Simulation summary

r2SCAN predicts that D023 ZrAl3 (I4/mmm) (+2% biaxial strain in the (001) plane) has a V/N of 18 Å³/atom. As measured, unstrained ZrAl3 (I4/mmm) has a volume of 17.34 Å³/atom (diffraction).